Computed values

MS-PBEl gives Pd2BiTe [P-6m2] (-2.4% uniaxial strain along [1-100]) a calculated energy gap of 0.00 eV.
HSE gives ScInSe2 [R3m] a calculated energy gap of 0.52 eV.
GGA-PBEsol gives Pb5S2SeTe2 [I4mm] (at 4 GPa) a calculated energy gap of 0.00 eV.
HSE gives zirconium monophosphide (ZrP) [#194] (lattice parameters set to NpP values) a calculated energy gap of 0.00 eV.
r2SCAN+D3(BJ) predicts that VSn$_{3}$S$_{3}$Se$_{5}$ [#156] has a calculated energy gap of 0.00 eV.
HSE06+D3 gives trifluoromethyl iodide (CIF$_{3}$) [#36] ((010) biaxial strain, ε$_{∥}$ = +1.5%, ε$_{⊥}$ = 0) a calculated energy gap of 4.79 eV.
GW (G0W0 from HSE06) predicts that Ga2Al3NP4 [R3m] has a calculated energy gap of 1.43 eV.
HISS gives Ni$_{2}$Pt$_{3}$CoSi$_{3}$ [#44] (uniaxially strained by +1% along [001]) a calculated energy gap of 0.00 eV.
WC predicts that HfAgZn6 [P4/mmm] has a calculated energy gap of 0.00 eV.
HLE17 predicts that aluminium monoxide (AlO) [#92] (lattice parameters set to GaO values) has a calculated energy gap of 4.55 eV.
r²SCAN gives Zr$_{3}$As$_{4}$ [#220] (uniaxially strained by -0.8% along [001]) a calculated energy gap of 0.00 eV.
LDA predicts that AgZrF$_{6}$ [#225] has a calculated energy gap of 0.00 eV.
r²SCAN predicts that AlAu$_{6}$Ni [#123] has a calculated energy gap of 0.00 eV.
SOGGA11 predicts that Zr2AuIn3 [R-3m] (on the lattice of Zr2AuAl3) has a calculated energy gap of 0.00 eV.
HSE predicts that TaLaN$_{2}$O [#69] (uniaxially strained by +3% along [100], zero transverse strain) has a calculated energy gap of 1.47 eV. Experiment gives unstrained TaLaN2O (alloy, C2/m) a band gap of 1.9 eV (optical measurement).
HSE predicts that θ-tantalum mononitride [#187] (biaxially strained by -1.2% in the (10$\bar{1}$0) plane) has a calculated energy gap of 0.00 eV. Experiment gives unstrained TaN (ε, hexagonal, P-62m) a band gap of 0 eV (a metal, no gap).